Simulation summary

At the r²SCAN level, lead zirconate (PbZrO3) in No. 99 shows an energy per atom referenced to the Pm-3m structure of -41.18 meV atom⁻¹.
At the MACE-MPA-0 (machine-learned potential) level, rhombohedral AlBiO3 (starting from the P1 structure) shows an energy per atom referenced to the Pm-3m structure of -74.63 meV atom⁻¹.
At the r²SCAN level, CsHgBr3 in P63mc (remark: doubtful: it includes the strain energy of another functional's geometry) shows an energy per atom referenced to the Pm-3m structure of -1.35 meV atom⁻¹.
At the GGA-PBE level, cubic barium stannate (optimization started from an orthorhombic Pmmm cell) shows an energy per atom referenced to the Pm-3m structure of 0.00 meV atom⁻¹.
At the PBE+D3 level, arsenic (As) in No. 12 (remark: doubtful) shows an energy per atom referenced to the Pm-3m structure of 3.97 meV atom⁻¹.
According to MACE-MPA-0 (machine-learned potential), nickel germanide (NiGe) in No. 216 has an energy per atom referenced to the Pm-3m structure of 337.8 meV atom⁻¹.
At the GGA-PBEsol level, sodium niobate (NaNbO3) in No. 160 shows an energy per atom referenced to the Pm-3m structure of -7.20 meV atom⁻¹.
At the GGA-PBE level, strontium titanate (SrTiO3) in No. 99 shows an energy per atom referenced to the Pm-3m structure of -1.13 meV atom⁻¹.
At the GGA-PBE level, cubic perovskite barium zirconate (starting from the R3m structure) shows an energy per atom referenced to the Pm-3m structure of 0.13 meV atom⁻¹, a ν (Hill average) of 0.245, a longitudinal sound velocity vl (polycrystalline) of 6.708 km/s, an isotropic aggregate VS of 3.899 km/s and a Debye temperature from elastic constants of 519.2 K. Experimentally, it has a Poisson's ratio of 0.31 and a Debye temperature of 544 K (from elastic constants, ultrasonic pulse echo).
According to LDA, tetragonal strontium zirconate (remark: doubtful: it includes the strain energy of another functional's geometry) has an energy per atom referenced to the Pm-3m structure of -53.47 meV atom⁻¹.
At the r²SCAN level, yttrium orthoaluminate perovskite shows an energy per atom referenced to the Pm-3m structure of -119.6 meV atom⁻¹.
According to PBEsol+D3, Na3SI in No. 221 (initial space group R32) has an energy per atom referenced to the Pm-3m structure of -0.09 meV atom⁻¹.
According to GGA-PBEsol, perovskite strontium stannate in No. 62 has an energy per atom referenced to the Pm-3m structure of -44.56 meV atom⁻¹.
At the r2SCAN+D3(BJ) level, β-Sn in I41/amd (remark: doubtful: it includes the strain energy of another functional's geometry) shows an energy per atom referenced to the Pm-3m structure of -41.48 meV atom⁻¹.
At the SevenNet-0 (machine-learned potential) level, RbF in P63/mmc shows an energy per atom referenced to the Pm-3m structure of -75.93 meV atom⁻¹.
At the rVV10 level, PbTiO3 in P4mm shows an energy per atom referenced to the Pm-3m structure of -19.81 meV atom⁻¹.
According to PET-OMat-S (machine-learned potential), antimony (Sb) in No. 123 has an energy per atom referenced to the Pm-3m structure of 0.00 meV atom⁻¹.
According to GGA-PBE, cesium lead fluoride (CsPbF3) in No. 140 has an energy per atom referenced to the Pm-3m structure of -5.03 meV atom⁻¹.
At the LDA (VWN) level, indium (In) in No. 166 (remark: doubtful: it includes the strain energy of another functional's geometry) shows an energy per atom referenced to the Pm-3m structure of -66.62 meV atom⁻¹.
At the PW91 level, ReO3-type aluminum fluoride (initial space group R32) shows an energy per atom referenced to the Pm-3m structure of 0.00 meV atom⁻¹.
At the r²SCAN level, rhombohedral BaTiO3 in R3m shows an energy per atom referenced to the Pm-3m structure of -5.59 meV atom⁻¹.
According to rSCAN, PbHfO3 in P4mm (remark: doubtful: it includes the strain energy of another functional's geometry) has an energy per atom referenced to the Pm-3m structure of -31.49 meV atom⁻¹.
At the rigid-ion Morse (force field) level, BaGeO3 in P212121 shows an energy per atom referenced to the Pm-3m structure of 118.4 meV atom⁻¹.
According to MACE-MPA-0+D3(BJ) (machine-learned potential), calcium zirconate (CaZrO3) in No. 140 has an energy per atom referenced to the Pm-3m structure of -130.8 meV atom⁻¹.